Calculated properties

Calculations on the (100) face of orthorhombic Ga3AsP2 (space group Cmc21) (11.6 Å film) with HSE06@PBE yield an ionisation energy of 5.66 eV.

With SCAN, we obtain for the (010) face of orthorhombic cesium triiodide (space group Pnma) (10.2 Å film) an ionisation energy of 5.81 eV.

Calculations on an atomically thin sheet of rhombohedral Sb2SeTe2 (space group R3m) (1 layer) with r2SCAN+rVV10 (remark: doubtful) yield an ionisation energy of 5.03 eV.

With PBE+D3(BJ), we obtain for an atomically thin sheet of rhombohedral BiSbSeTe2 (space group R3m) (3 layers) (remark: doubtful) an ionisation energy of 4.74 eV.

Calculations on the (110) face of zinc blende gallium phosphide (space group F-43m) (9.6 Å film) with PBE+D4 yield an ionisation energy of 5.29 eV. When it is measured, the ionisation energy is 5.95 eV ((110) face).

With PBE, we obtain for the (11-20) face of trigonal Be2BiI (space group P3m1) (10.3 Å film) (remark: doubtful: the cells may differ in a second way, such as a distortion that only some of them made, so their differences needn't come from the stated change) an ionisation energy of 4.61 eV.

With LDA, we obtain for an atomically thin sheet of alpha-tin monoxide (space group P4/nmm) (2 layers) an ionisation energy of 4.53 eV. Experimentally, SnO (P4/nmm) has an ionisation energy of 4.65 eV (film, p-type, measured in air, photoelectron spectroscopy in air).

Calculations on the (111) surface of antifluorite Mg2Sn (space group Fm-3m) (7.9 Å film) with r2SCAN+rVV10 yield an ionisation energy of 3.65 eV.

With PBE, we obtain for the (110) surface of diamond-cubic Ge (space group Fd-3m) (6.0 Å film, hydrogen-capped) an ionisation energy of 4.66 eV.

Calculations on an atomically thin sheet of tin diselenide with PBE yield an ionisation energy of 5.95 eV.

With optB88-vdW, we obtain for the (010) face of orthorhombic GeSc2Se2Te2 (space group Imm2) (8.7 Å film) an ionisation energy of 5.06 eV.

Calculations on the (010) face of orthorhombic ZrSiN2F2 (space group Fdd2) (9.8 Å film) with HSE06@PBE yield an ionisation energy of 6.96 eV.

With PBE, we obtain for the (001) face of B1 magnesium oxide (10.4 Å film) an ionisation energy of 5.16 eV. Experimentally, MgO (Fm-3m) has an ionisation energy of 9.1 eV (UPS).

Calculations on the (11-20) face of trigonal ordered Si0.5Ge0.25Sn0.25 (space group P3m1) (8.2 Å film, hydrogen-capped) with PBE yield an ionisation energy of 4.77 eV.

With PBE, we obtain for an atomically thin sheet of monoclinic SnPtSe4 (space group P2/c) (1 layer) an ionisation energy of 5.99 eV.

With r2SCAN+D3(BJ), we obtain for an atomically thin sheet of monoclinic Mg2SnBr6 (space group C2/m) (2 layers) an ionisation energy of 6.45 eV.

With r2SCAN, we obtain for the (100) face of TlSe-type thallium indium disulfide (3.9 Å film) an ionisation energy of 5.91 eV.

Calculations on the (11-20) surface of In3NPAs (space group P3m1) (6.0 Å film) with r2SCAN+rVV10 yield an ionisation energy of 5.22 eV.

Calculations on a neutral Te vacancy (V_Te) (6-fold site) in a sheet of ordered Sb2S1.5Te1.5 (20-atom cell) with r2SCAN+D3(BJ) yield an ionisation energy of 5.73 eV.

With PBEsol, we obtain for the (100) face of orthorhombic SnSi2CGe2 (space group Imm2) (3.6 Å film) an ionisation energy of 4.78 eV.

Calculations on an atomically thin sheet of monoclinic BiSb3Se2Te4 (space group Pm) (1 layer) with rev-vdW-DF2 (remark: doubtful) yield an ionisation energy of 4.22 eV.

Calculations on the (110) face of monoclinic aluminum tantalate (space group C2/m) (7.2 Å film) with LAK yield an ionisation energy of 7.58 eV.

Calculations on an atomically thin sheet of orthorhombic ordered W0.5Mo0.5Se2 (space group Pmmn) (1 layer) with rev-vdW-DF2 yield an ionisation energy of 5.43 eV.

Calculations on an atomically thin sheet of FeOCl-type zirconium nitride bromide (3 layers) with r2SCAN+D3(BJ) yield an ionisation energy of 6.69 eV.

Calculations on the (11-20) surface of Al2PAs (space group R3m) (17.8 Å film) with HSE06 yield an ionisation energy of 5.93 eV.

With HSE06@PBE, we obtain for a sheet of WMoTe2Se2 an ionisation energy of 4.98 eV.

Calculations on the (100) face of tetragonal SnMgO2 (space group P4/nmm) (9.3 Å film) with PBE+D3 yield an ionisation energy of 4.93 eV.

With HSE06@PBE, we obtain for the (100) face of orthorhombic Ga2AlP3 (space group Imm2) (11.7 Å film) an ionisation energy of 5.93 eV.

Calculations on the (010) face of monoclinic ordered PbS0.8Se0.2 (space group C2/m) (6.4 Å film) with rSCAN yield an ionisation energy of 4.62 eV.

With PBE, we obtain for the (110) face of cubic boron nitride (space group F-43m) (11.5 Å film) an ionisation energy of 6.68 eV.

With r2SCAN, we obtain for the (110) face of cubic indium nitride (space group F-43m) (5.3 Å film) an ionisation energy of 5.27 eV.

With HSE06@PBE, we obtain for a sheet of α-PbO (space group P4/nmm) (1 layer) an ionisation energy of 5.45 eV.